triclinic (NO)(PF₆) (space group P1̄) | HSE06 hybrid DFT | computed least direct gap 4.89 eV
tetragonal In₂SnS (space group I4̄2d) | HSE06 hybrid DFT | computed least direct gap 0.21 eV | density 5.09 g/cm³
RbCuSe (space group P63/mmc) | HSE06 hybrid DFT | computed least direct gap 1.32 eV
CaMg4O5 (space group R-3m) | HSE06 hybrid DFT | computed least direct gap 6.18 eV
wurtzite AlAs (space group P63mc) | HSE06 hybrid DFT | computed least direct gap 2.53 eV | computed band gap with spin-orbit coupling 2.29 eV [experimental value: AlAs (F-43m): smallest direct gap = 3.02 eV, band gap = 2.17 eV (298 K)]
AlCl3 (space group I4132) | HSE06 hybrid DFT | computed least direct gap 6.58 eV
orthorhombic MoO₃ (space group Pmc2₁) | HSE06 hybrid DFT | computed least direct gap 3.30 eV [experimental value: MoO3 (orthorhombic alpha-MoO3, Pnma): smallest direct gap = 3.2 eV (nanostructure, diffuse reflectance spectroscopy)]
trigonal ScMo₂S₄Cl₃ (space group P312) | HSE06 hybrid DFT | computed least direct gap 2.16 eV | computed band gap with spin-orbit coupling 2.05 eV